| Compound | Symmetry | Case | Method | Remark | Result | experiment |
|---|---|---|---|---|---|---|
| D023 HfAl3 | - | - | PBE | - | lattice constant a 3.999 Å; lattice constant c 17.199 Å | a = 3.89 Å (TiAl3 type (DO22), high-temperature form) |
| Na2WO4 | Fd-3m | - | HSE06 | - | theoretical least direct gap 6.71 eV | - |
| zincblende HgSe | F-43m | - | rev-vdW-DF2 | - | lattice constant a 6.212 Å | a = 6.085 Å (zincblende, 300 K) |
| CsErZnSe3 | Cmcm | - | r2SCAN | - | volume 30.0 Å³/atom | volume 29.45 Å³/atom (153 K, diffraction) |
| tetragonal LaOCl | P4/nmm | on the r2SCAN structure | r2SCANh | - | theoretical band gap 5.47 eV | - |
| Nb3Au | Pm-3n | - | BEEF-vdW | - | spin moment of Nb 0.00 μB | - |
| TlTaS3 | Pnma | using the r²SCAN-relaxed structure | CAM-B3LYP | - | theoretical least direct gap 3.67 eV | band gap 0.78 eV (chain structure of edge-sharing double octahedra, powder, optical measurement) |
| spinel Yb2CdS4 | - | - | B3LYP | in its own antiferromagnetic order | magnetic moment 0.00 μB/atom | - |
| Nb2CAs MAX phase | P63/mmc | - | SCAN | - | formation energy -0.72 eV/atom | - |
| gamma-AgI | - | - | RPBE | - | static dielectric constant 8.3 | static permittivity 10 (sphalerite) |
| C49 ZrSi2 | - | - | MACE-MPA-0 (a learned potential that was trained on PBE), at its own relaxed structure and not DFT's | - | volume 16.7 Å³/atom | volume 16.79 Å³/atom (diffraction) |
| HoAu3 | Pmmn | - | RPBE | - | formation energy -0.72 eV/atom | - |